DFT (r2SCAN) run on PtF2 in P42/mnm finished: density = 6.20 g/cm³, energy above competing phases = 240 meV/atom, cohesive energy = 3.44 eV/atom
r²SCAN+rVV10 run on CuCl in I-4 finished: volume = 20 Å³/atom; vs experiment: CuCl (P63mc): volume 21.25 Å³/atom (diffraction)